| formula | symmetry | theory | heat of formation [eV/atom] | measured |
|---|---|---|---|---|
| NaBSe3 | Cc | r²SCAN+rVV10 | -0.51 | - |
| Al2WO6 | P312 | r²SCAN+rVV10 | -2.81 | - |
| SrGa2HBr5 | P212121 | r²SCAN | -1.21 | - |
| K2Hf(BO3)2 | P21/m | r²SCAN | -2.83 | - |
| V7Pt | I4/mmm | r²SCAN | -0.27 | - |
| orthorhombic BaI2 | - | r²SCAN+rVV10 | -2.10 | formation enthalpy = -144 kcal/mol (PbCl2 type, 298 K) |
| Rb2NiCl6 | Fm-3m | r²SCAN+rVV10 | -1.50 | - |
| Li4BN2(N3) | P4/mmm | r²SCAN | -0.61 | - |
| HgInGaS4 | I-4 | r²SCAN+rVV10 | -0.63 | - |
| Ba3In2UO9 | P-3m1 | r²SCAN+rVV10 | -2.90 | - |
| Cu2CdGa2Te5 | C2 | r²SCAN | -0.37 | - |
| GeAsP | Pmc2_1 | r²SCAN+rVV10 | -0.04 | - |
| GaOF | Pmn21 | rev-vdW-DF2 | -2.25 | - |
| HfZr3OBr4 | R3m | r²SCAN+rVV10 | -1.66 | - |
| Mg2RhGe2 | P4/mbm | r²SCAN | -0.43 | - |
| CaIn2 | P63/mmc | r²SCAN | -0.59 | - |
| Nb2SeSCl2 | P3m1 | r²SCAN+D4 | -1.38 | - |
| MgBr2 | Ibam | r²SCAN+rVV10 | -1.58 | MgBr2 (P-3m1): formation enthalpy = -524.2 kJ/mol, or -1.811 eV/atom (powder, 298 K, solution calorimetry) |
| CsHgAs | Cmcm | r²SCAN | -0.45 | - |
| NaIr2As2 | I4/mmm | r²SCAN | -0.43 | - |
| Zn4TeCl6 | F-43m | r²SCAN | -1.22 | - |
| Cs2Sn2S3 | I213 | r²SCAN+rVV10 | -0.92 | - |
| KHfF5 | Cmcm | r²SCAN | -3.84 | - |
| CuGaGe2P4 | I-4 | r²SCAN+rVV10 | -0.24 | - |
| Nb2W | I4/mmm | PBEsol | -0.03 | - |
| Li4RuGe | Immm | r²SCAN | -0.14 | - |
| SrPb2Bi2 | P-3m1 | r²SCAN | -0.43 | - |
| Li4Pb7 | Immm | r²SCAN+rVV10 | -0.19 | - |
| HfIrSi | Pnma | r²SCAN | -1.16 | - |
| Ra3PbO | Pm-3m | r²SCAN+rVV10 | -1.45 | - |
| LiRuPtGe | Pnma | PBEsol | -0.47 | - |
| LaBeSi | I4_1md | r²SCAN | -0.57 | - |